First-principles data

According to PBEsol, Nb4MoIr3 (space group I4/mmm) has a volume of 16.0 Å³/atom.
At the HSE06 level, Zr₄BN₃ (space group No. 221) (at 4 GPa) shows a volume of 12.2 Å³/atom.
At the SevenNet-l3i5 (machine-learned potential) level, intermetallic PdNi₂Cu₂In (space group No. 156) shows a volume of 13.6 Å³/atom.
According to LDA, ordered Zr₀.₇₅Ti₀.₂₅S₂ (space group No. 215) has a volume of 19.2 Å³/atom.
At the PET-OMat-S (machine-learned potential) level, NaBSe2 (space group I-42d) shows a volume of 20.2 Å³/atom.
According to BEEF-vdW, intermetallic CeIr₃ (space group No. 166) has a volume of 18.3 Å³/atom. Measurements on CeIr3 (R-3m) find a volume of 17.65 Å³/atom (diffraction).
According to PET-OMat-S (machine-learned potential), intermetallic Ba₃Sr₅Mg (space group No. 44) (-0.75% biaxial strain in the (010) plane) has a volume of 52.4 Å³/atom.
At the BEEF-vdW level, Pt₃TiTeSe₇ (space group No. 8) (+0.8% biaxial strain in the (001) plane) (remark: doubtful: it relaxed to a cell whose proportions differ from the given one's by over 8%) shows a volume of 25.8 Å³/atom.
According to PBEsol, D024 TiPt₃ (-2% biaxial strain in the (0001) plane) has a volume of 14.5 Å³/atom. Experimentally, unstrained TiPt3 (P-3m1) has a volume of 14.61 Å³/atom (diffraction).
According to r2SCAN, Hf4MgC2As (space group P-6m2) (+1.6% uniaxial strain along [0001]) has a volume of 17.2 Å³/atom.
According to MACE-MPA-0+D3(BJ) (machine-learned potential), PbH3Cl (space group Cmc21) (at 1 GPa) (remark: doubtful: it relaxed to a cell whose proportions differ from the given one's by over 8%) has a volume of 17.9 Å³/atom.
At the PET-MAD-S 1.6 (machine-learned potential) level, K₃BBi₂ (space group No. 15) shows a volume of 38.8 Å³/atom.
At the r2SCAN+rVV10 level, GeSn₂Zn₃O₆ (space group No. 99) (at 3 GPa) shows a volume of 13.6 Å³/atom.
At the MACE-MPA-0 (machine-learned potential) level, intermetallic Ru₃Cu (space group No. 25) shows a volume of 13.4 Å³/atom.
At the HSE06 level, intermetallic ZrAu₄ (space group No. 87) (-1% biaxial strain in the (001) plane) shows a volume of 17.9 Å³/atom.
At the Stillinger-Weber (force field) level, ordered Zn₀.₂Hg₀.₈S₀.₄Se₀.₆ (space group No. 44) shows a volume of 25.8 Å³/atom.
According to PET-OMat-S (machine-learned potential), ordered GdCuAl₀.₅Ga₂.₅ (space group No. 38) has a volume of 18.4 Å³/atom.
At the LDA level, the barium iron selenide BaFe₂Se₄ (space group No. 87) (remark: not the ground state; doubtful) shows a volume of 21.2 Å³/atom.
At the MACE-MPA-0 (machine-learned potential) level, intermetallic Ag₆Pd (space group No. 148) shows a volume of 17.5 Å³/atom.
At the HSE03 level, ScZrFeGe2 (space group C2/m) shows a volume of 16.8 Å³/atom.
According to GFN1-xTB (tight binding), SiGe (space group P-6m2) has a volume of 23.2 Å³/atom.
At the PBEsol level, Sr₆AsP₂At₃ (space group No. 12) (+1% uniaxial strain along [100]) shows a volume of 35.2 Å³/atom.
At the PET-OMat-S (machine-learned potential) level, intermetallic Hf₃FeIr₂ (space group No. 123) (-2.4% biaxial strain in the (001) plane) shows a volume of 17.0 Å³/atom.
At the PBEsol level, Sc₄AsSe₃ (space group No. 65) (+3% uniaxial strain along [010]) shows a volume of 20.2 Å³/atom.